Ni2WO4(O2) in Pc
functional: r²SCAN+U
volume: 10.2 Å³/atom

Y2NiBC2 in P4/nmm, (001) slab, treated as non-magnetic
functional: DFT-r2SCAN
surface energy: 1.06 J/m2

Na2LaSe in P4/nmm
functional: DFT-PBEsol
formation energy: -0.91 eV/atom

silver metagermanate in Cmc21
functional: DFT-HSE06
remark: relaxed again to an a axis 7% longer than its try's
strongest Raman line above 50 cm⁻¹ in HSE06: 791 cm⁻¹
scattering efficiency of the strongest Raman line above 50 cm⁻¹ in HSE06: 286.4 10⁻⁹ per cm and steradian
scattering efficiency of all the Raman lines above 50 cm⁻¹, longitudinal ones aside, in HSE06: 569.1 10⁻⁹ per cm and steradian
share of the strongest Raman line in the spectrum's area, in HSE06: 50 %
highest vibration at Γ, without the longitudinal shift, in HSE06: 824 cm⁻¹

Ag2ZnPtS4 in C2/m
functional: r²SCAN+rVV10
calculated band gap: 0.56 eV

BiIr2O6 in P-31m
functional: DFT-r2SCAN
bulk modulus: 146 GPa

ScW2Re2C4 in P-3m1, (01-12) slab
functional: DFT-r2SCAN
surface energy: 2.67 J/m2

CrRuP in P-62m
functional: DFT-r2SCAN
remark: the magnetic order is undecided
magnetic moment: 0.35 μB/atom

sodium ferrite in P213
functional: DFT-HSE06
largest atomic moment: 3.69 μB
magnetisation: 0.00 T
lead of parallel spins over the best other order: -311 meV per magnetic atom
expt.: NaFeO2 (R-3m): saturation moment per atom 1.25 μB (in a saturating field, pulsed-field magnetization to 25 T); NaFeO2 (β, Pna21): ordered moment 4.2 μB (for Fe, 290 K)

CuC in Cmce
functional: r²SCAN+rVV10
formation energy: 0.82 eV/atom

KP3I4 in P-1
functional: r²SCAN+rVV10
shear modulus: 6 GPa
Young's modulus: 15 GPa

CuAuGe in F-43m
functional: DFT-r2SCAN
magnetic moment: 0.00 μB/atom

Sr2HfZn in P4/nmm
functional: DFT-r2SCAN
volume: 36.0 Å³/atom

Ra4Bi2O9 in P-1
functional: DFT-HSE06
calculated least direct gap: 1.99 eV

Be3WMo2N6 in P3m1
functional: DFT-r2SCAN
magnetic moment: 0.00 μB/atom

YMn2Si2 in I4/mmm, j: 0.65, double counting: fixed, bands: pbesol, kelvin: 600
functional: PBEsol+DMFT at 600 K with J = 0.65 eV and a fixed double counting
magnetic ions' share of the states at the poorer edge of the gap by DMFT, taken as 0 if there is no gap or a wide band sets it: 0.00 %

BaHg2(AsO4)2 in R-3, (0001) slab
functional: DFT-r2SCAN
surface energy: 0.34 J/m2

CsNiO2 in I-42d
functional: DFT-r2SCAN
largest atomic moment: 1.62 μB
magnetisation: 0.00 T
lead of parallel spins over the best other order: -309 meV per magnetic atom

RuO(NO3)2 in P21/c
functional: r²SCAN+rVV10
density: 3.39 g/cm³
energy above competing phases: -2 meV/atom
cohesive energy: 4.14 eV/atom

ScTi7Fe8 in Pm-3m
functional: DFT-r2SCAN
bulk modulus: 195 GPa

Mo3BN5 in Pbam
functional: DFT-r2SCAN
remark: the magnetic order is undecided
magnetic moment: 0.04 μB/atom

PdNbO4 in Imm2
functional: DFT-r2SCAN
formation energy: -1.72 eV/atom

SiCO4 in C2
functional: r²SCAN+rVV10
magnetic moment: 0.00 μB/atom

Mg2HfSe4 in Cmmm, (201) slab
functional: r²SCAN+rVV10
surface energy: 0.53 J/m2

Ga2TeSe2 in I41md
functional: r²SCAN+rVV10
formation energy: -0.60 eV/atom

SrScO in P4/nmm
functional: DFT-r2SCAN
volume: 28.0 Å³/atom

K3TiTe3 in Cmce
functional: r²SCAN+rVV10
largest atomic moment: 0.48 μB
magnetisation: 0.00 T
lead of parallel spins over the best other order: -13 meV per magnetic atom

La2PtGe2 in Cmcm
functional: DFT-r2SCAN
magnetic moment: 0.00 μB/atom

Nb8Ge in Fmmm
functional: r²SCAN+DMFT at 600 K with a fixed double counting, paramagnetic
paramagnet's gap by DMFT: 0.0 eV
mass enhancement by DMFT: 1.10
electronic heat capacity coefficient γ by DMFT, per formula unit: 19.8 mJ/(mol K²)
largest instantaneous local moment along one axis by DMFT: 1.72 μB
paramagnet's largest lasting local moment along one axis by DMFT: 0.10 μB

α-silver metavanadate in C2/c
functional: r²SCAN+rVV10
bulk modulus: 65 GPa

LaYMo2N6 in C2/c
functional: PET-MAD, harmonic, on a structure that the potential relaxed and DFT didn't
lowest optical phonon at Γ (negative if imaginary) by a learned potential: 55 cm⁻¹
highest phonon at Γ without the LO shift by a learned potential: 945 cm⁻¹
lowest phonon among the waves that double the cell (negative if imaginary) by a learned potential: 47 cm⁻¹
most imaginary phonon (negative, or 0 if there is none) by a learned potential: 0 cm⁻¹
top of the phonon spectrum by a learned potential: 959 cm⁻¹
mean phonon frequency by a learned potential: 365 cm⁻¹

NbMoO4 in Pca21
functional: r²SCAN+U
formation energy: -2.54 eV/atom